Calculated properties

* (11-20) trigonal GaAl₂N₃ surface (P-3m1, no. 164), film 8.7 angstroms in thickness: r2SCAN+rVV10 calculated direct band gap 0.860 eV [measured: GaAl2N3 (alloy, P63mc): band gap 4.87 eV (film, optical transmittance and reflectance)]
* (100) triclinic HfWO₄ surface (P-1, no. 2), film 5.0 angstroms in thickness: r2SCAN meta-GGA E_vac − E_VBM 3.5 eV
* rhombohedral Cd₅SSe₂Te₂ (R3m, no. 160): Stillinger-Weber (force field) wavenumber of the lowest-lying optical phonon at the Brillouin zone centre (negative if imaginary) 36.36 cm⁻¹
* Mg2ZnO3 (C2/m), (100) surface, 6.4 Å film: DFT (PBE) E_vac − E_VBM 5.2 eV
* KSrCO3F (P-6m2): DFT (PBEsol) calculated bandgap 4.2 eV [measured: optical gap 6.36 eV (single crystal, UV transmission cut-off wavelength)]
* (0001) C40 TaSi₂ surface, film 8.7 angstroms in thickness: vdW-DF-cx D(E) averaged from about 0.2 eV below to about 0.2 eV above EF 0.766 states/eV per atom
* (100) orthorhombic TiAl₂ surface (Cmmm, no. 65), film 5.9 angstroms in thickness: DFT (PBEsol) D(E) averaged from about 0.2 eV below to about 0.2 eV above EF 0.708 states/eV per atom
* trigonal NaLi₂Ga₃S₃Se₃ (P31m, no. 157): DFT (PBE) (remark: doubtful) directionally averaged hole effective mass (harmonic mean) 0.504 m_e
* cubic Laves phase ZrMo₂, Hf substitutional on Zr (Hf_Zr), 1-in-8 replacement: r2SCAN meta-GGA (remark: doubtful: it includes the strain energy of another functional's geometry) substitution energy E_sub -0.1 eV
* B1 RbI, neutral I vacancy (V_I), cell size N_atoms = 32: HSE06 hybrid DFT calculated max. energy gap near EF 3.755 eV, calculated occupied-unoccupied gap 0.323 eV, net μ_spin per cell 1 μB, largest atomic spin magnetic moment 0.007 μB [measured: undoped RbI (Fm-3m): band gap 6.24 eV (from Wannier series limit, n=1 and 2 lines, optical exciton series)]
* monoclinic Y₂GeSiO₇ (Cm, no. 8): DFT (PBE) V/N 14 Å³ per atom
* phenacite-type Ge₃N₄, neutral Ge vacancy (V_Ge), cell size N_atoms = 42: DFT (PBEsol) net μ_spin per cell 4 μB, largest atomic spin magnetic moment 0.788 μB
* (11-20) trigonal AlBN₂ surface (P3m1, no. 156), film 5.7 angstroms in thickness: HSE06 hybrid DFT E_vac − E_VBM 5.9 eV
* cubic Li₃NbS₄ (P-43m, no. 215), Ga substitutional on Li (Ga_Li), 4.17% Ga doping: HSE06@PBE calculated occupied-unoccupied gap 2.107 eV
* monoclinic PbSnO₂Cl₂ (Pc, no. 7): rev-vdW-DF2 V/N 21 Å³ per atom
* villiaumite (NaF): GW (G0W0 from PBE) calculated bandgap 10.4 eV [measured: band gap 11.5 eV]